{"formula": "MnPdNi2", "sg": "P4/mmm", "xc": "HISS", "total magnetic moment per atom [μB/atom]": 1.64}
{"formula": "Li3RhO4", "sg": "Cmmm", "case": "-2% biaxial strain in the (010) plane", "xc": "r2SCAN", "total magnetic moment per atom [μB/atom]": 0.00}
{"formula": "TiGe", "sg": "Imm2, orthorhombic", "case": "using the SnGe cell parameters", "xc": "PBEsol", "total magnetic moment per atom [μB/atom]": 0.61}
{"formula": "TiCr3N4", "sg": "Pm-3m, cubic", "xc": "r2SCAN", "remark": "not the ground state", "total magnetic moment per atom [μB/atom]": 1.05}
{"formula": "CrAu2Pd", "sg": "P4/mmm, tetragonal", "xc": "BEEF-vdW", "total magnetic moment per atom [μB/atom]": 1.07}
{"formula": "Co2CuAl2", "sg": "Cm, monoclinic", "xc": "optB86b-vdW", "total magnetic moment per atom [μB/atom]": 0.28}
{"formula": "AlB2-type CrB2", "sg": "P6/mmm", "xc": "LDA (VWN)", "total magnetic moment per atom [μB/atom]": 0.26}
{"formula": "CoPtF6", "sg": "R-3", "case": "+0.8% biaxial strain in the (10-10) plane", "xc": "PBEsol", "total magnetic moment per atom [μB/atom]": 0.38}
{"formula": "WPt2Ni", "sg": "I4/mmm, tetragonal", "case": "using the WRu2Ni cell parameters", "xc": "OFR2", "total magnetic moment per atom [μB/atom]": 0.00}
{"formula": "Cu2Br3Cl", "sg": "Pm", "case": "on the lattice of Ag2Br3Cl", "xc": "HSE06+D3(BJ)", "total magnetic moment per atom [μB/atom]": 0.33}
{"formula": "MnRhPtAl", "sg": "F-43m, cubic", "case": "using the MnCoPtAl cell parameters", "xc": "r²SCAN+rVV10", "total magnetic moment per atom [μB/atom]": 1.22}
{"formula": "TiV3C2", "sg": "P3m1", "case": "on the lattice of TiTa3C2", "xc": "PBEsol+SOC", "total magnetic moment per atom [μB/atom]": 0.13}
{"formula": "SrMn2Sn2", "sg": "I4/mmm, tetragonal", "xc": "r2SCAN", "total magnetic moment per atom [μB/atom]": 0.00}
{"formula": "HfWCu4", "sg": "F-43m", "xc": "PBEsol", "total magnetic moment per atom [μB/atom]": 0.16}
{"formula": "MnFeAl2", "sg": "P4/mmm", "case": "-1% biaxial strain in the (100) plane", "experiment": "unstrained MnFeAl2 (alloy, Pm-3m): saturation moment per atom 0.4725 μB (5 K, vibrating sample magnetometry)", "xc": "HSE06", "total magnetic moment per atom [μB/atom]": 1.49}
{"formula": "Cu2Co2PtNi", "sg": "P4/mmm, tetragonal", "xc": "HSE06", "total magnetic moment per atom [μB/atom]": 0.94}
{"formula": "cubic Mn3Ga", "sg": "Fm-3m", "experiment": "Mn3Ga (cubic D0_3, Fm-3m): saturation moment per atom 0.133 μB (film, 300 K, on V-buffered MgO, possible atomic disorder)", "xc": "HSE06", "total magnetic moment per atom [μB/atom]": 1.01}
{"formula": "Ba2MnZn2As2O2", "sg": "I4/mmm, tetragonal", "case": "(001) plane strained biaxially by -0.5%", "xc": "r2SCAN", "total magnetic moment per atom [μB/atom]": 0.54}
{"formula": "ScNiBi", "sg": "F-43m, cubic", "case": "using the YNiBi cell parameters", "xc": "WC", "total magnetic moment per atom [μB/atom]": 0.00}
{"formula": "Pd4CuIn", "sg": "P3m1, trigonal", "case": "using the Ag4CuIn cell parameters", "xc": "PBEsol", "remark": "doubtful", "total magnetic moment per atom [μB/atom]": 0.08}
{"formula": "Mn4Al3Si", "sg": "P4/mmm, tetragonal", "xc": "SCAN+rVV10", "total magnetic moment per atom [μB/atom]": 1.00}
{"formula": "Ag2NiSnS4", "sg": "Fmm2", "xc": "BEEF-vdW", "total magnetic moment per atom [μB/atom]": 0.00}
{"formula": "L12 FePd3", "case": "at p = 7.5 GPa", "experiment": "FePd3 (Pm-3m) at ambient pressure: saturation moment per atom 1.147 μB (experimental moment per unit cell)", "xc": "HSE06", "total magnetic moment per atom [μB/atom]": 1.15}
{"formula": "AgErTe2", "sg": "R-3m", "xc": "PBEsol", "total magnetic moment per atom [μB/atom]": 0.68}